{"compound": "KCo2Hg9", "space_group": "#191", "system": "-1% axial strain in the [1-100] direction", "method": "PBE", "density of states within about 0.4 eV of the Fermi level [states/eV per atom]": 0.726, "spin polarisation near the Fermi level [%]": -46.87, "largest spin moment on one atom [μB]": 1.310, "energy relative to the unstrained cell [meV/atom]": 0.201, "uniaxial stress, positive in tension [GPa]": -0.255}
{"compound": "NbNiAl2", "space_group": "#119", "system": "+1.5% (001) biaxial strain", "method": "PBE", "volume [Å³ per atom]": 15.0}
{"compound": "HfTi3C4", "space_group": "#12", "method": "GFN1-xTB (tight binding)", "lowest optical phonon at the zone centre (negative if imaginary) [cm⁻¹]": 153.4}
{"compound": "MgZnGe2O6", "space_group": "#146", "system": "at the lattice parameters of MgZnSn2O6", "method": "TASK", "mean electron mass [electron masses]": 0.30}
{"compound": "Co3Ni2Si10", "space_group": "R-3m", "method": "LDA", "density of states within about 0.4 eV of the Fermi level [states/eV per atom]": 0.209}
{"compound": "cubic lanthanum aluminate", "system": "-2% (001) biaxial strain", "method": "PBE", "lowest optical phonon at the zone centre (negative if imaginary) [cm⁻¹]": 143.3}
{"compound": "bismuth telluride (Bi2Te3)", "system": "2D sheet", "method": "HSE06", "theoretical smallest direct gap [eV]": 1.827}
{"compound": "CuPt-ordered InGaSb2", "method": "WC", "bulk modulus [GPa]": 46}
{"compound": "β-tin Si", "space_group": "I41/amd", "method": "MACE-MPA-0 (machine-learned potential)", "volume [Å³ per atom]": 15.2, "experimental value": "Si (Fd-3m): volume 20.02 Å³/atom (298 K, diffraction)"}
{"compound": "lithium thiogallate (LiGaS2)", "space_group": "#160", "method": "PET-OMat-S (machine-learned potential)", "volume [Å³ per atom]": 20.6, "experimental value": "LiGaS2 (Pna21): volume 20.01 Å³/atom (diffraction)"}
{"compound": "silver (Ag)", "space_group": "#166", "system": "uniaxial strain ∥ [1-100]: +3%, transverse dimensions constant", "method": "LDA", "remark": "doubtful", "energy relative to the unstrained cell [meV/atom]": 8.522}
{"compound": "W2Mo2S5Se3", "space_group": "Pm", "system": "-1.2% uniaxial strain along [100]", "method": "GFN1-xTB (tight binding)", "mean electron mass [electron masses]": 1.05}
{"compound": "dhcp Fe", "space_group": "P63/mmc", "method": "SCAN", "remark": "doubtful", "theoretical band gap [eV]": 0.00, "experimental value": "Fe (Im-3m): band gap 0 eV (a metal, no gap)"}
{"compound": "WMoO4", "space_group": "#113", "method": "PET-MAD-S 1.6 (machine-learned potential)", "bulk modulus [GPa]": 254}
{"compound": "yttrium tantalate (YTaO4)", "space_group": "#115", "system": "P = 2.5 GPa", "method": "PBEsol", "change in volume [%]": -1.294}
{"compound": "Li4CuAsF3", "space_group": "#191", "method": "PBE", "density of states within about 0.2 eV of the Fermi level [states/eV per atom]": 0.447}